DFT results

* V5SbO15 in P4/n: r2SCAN+rVV10 calculated density 4.14 g/cm³, energy above the convex hull of competing phases 54 meV per atom, cohesive energy per atom 5.63 eV/atom
* ScNb4B6P2 in P-6m2, (20-25) facet: r2SCAN specific surface energy 2.6 J m⁻²
* SrTa2Si4O14 in Amm2: r2SCAN calculated density 4.01 g/cm³, energy above the convex hull of competing phases 47 meV per atom, cohesive energy per atom 6.72 eV/atom
* Mn4GaS5 in I4/m, double counting: fixed, bands: r2scan, kelvin: 600: r2SCAN+DMFT at 600 K with a fixed double counting, paramagnetic, with an assumed rate for phonons DMFT-calculated specific electrical resistance at 600 K 404 micro-ohm cm, thermopower S (DMFT, PM phase, 600 K) -2 μV/K
* LuYO3 in P63cm, temperature: 300: r2SCAN lattice thermal conductivity along the c axis at 300 K (BTE, r2SCAN) 5.46 W m-1 K-1
* NaLa2Ga3GeAs4O2 in P3m1: HSE06 net spin moment 0.0 μB/atom
* LiSc2HfO2N2 in Pmmm: r2SCAN calculated density 6.51 g/cm³, energy above the convex hull of competing phases 93 meV per atom, cohesive energy per atom 6.49 eV/atom, D(EF) 0.13 per eV per atom
* SmScO3 in Pnma: r2SCAN ω_max(Γ) without LO-TO splitting 668 cm^-1, absolute Raman efficiency of the dominant line in the 120–400 cm⁻¹ window 37.6 10⁻⁹ per cm and steradian, integrated intensity of the strongest Raman peak between 120 and 400 cm⁻¹ relative to the whole spectrum 9 %, Raman efficiency summed over all non-longitudinal modes between 120 and 400 cm⁻¹ 186.6 10⁻⁹ per cm and steradian [expt.: highest zone-centre phonon 665 cm⁻¹ (295 K, polarized Raman)]